crystal & space group & system & functional & remark & result & observed \\
\hline
Ge4 S1 Se2 Te1 & #10 & - & DFT (PBEsol) & - & average volume per atom 22.0 Å^3/atom & - \\
Hg1 O4 W1 & #88 & - & SevenNet-l3i5 (machine-learned potential) & - & average volume per atom 13.8 Å^3/atom & Hg1 O4 W1 (C2/c): volume = 13.47 Å³/atom (295 K, diffraction) \\
MgHgZn2S3Se & Cm & - & DFT (PBEsol) & - & average volume per atom 22.3 Å^3/atom & - \\
Ga1 Y3 Zn2 & #164 & - & DFT (PBEsol) & - & elastic stiffness constant C33 141.1 GPa; elastic stiffness constant C44 34.05 GPa; polycrystalline Poisson's ratio ν (Hill average) 0.263; polycrystalline longitudinal sound velocity 4.540 km s⁻¹; speed of sound (shear waves, polycrystal) 2.574 km s⁻¹; Debye temperature from elastic constants 304.6 K & - \\
Pu1 Si3 & #123 & - & hybrid DFT (HSE06) & - & electronic density of states near the Fermi level (within about 0.4 eV) 0.412 states/eV per atom & - \\
B1 O3 V1 & #148 & - & DFT (PBEsol) & not the ground state & largest on-site spin moment 1.741 μB & - \\
W3MoO12 & Pmmm & +0.8% biaxial strain in the (010) plane & DFT (PBEsol) & - & average volume per atom 13.9 Å^3/atom & - \\
As2 Cu2 O7 & #12 & +1.6% axial strain in the [001] direction & DFT (PBEsol) & - & average volume per atom 12.5 Å^3/atom & unstrained As2 Cu2 O7 (C2/c): volume = 12.40 Å³/atom (293 K, diffraction) \\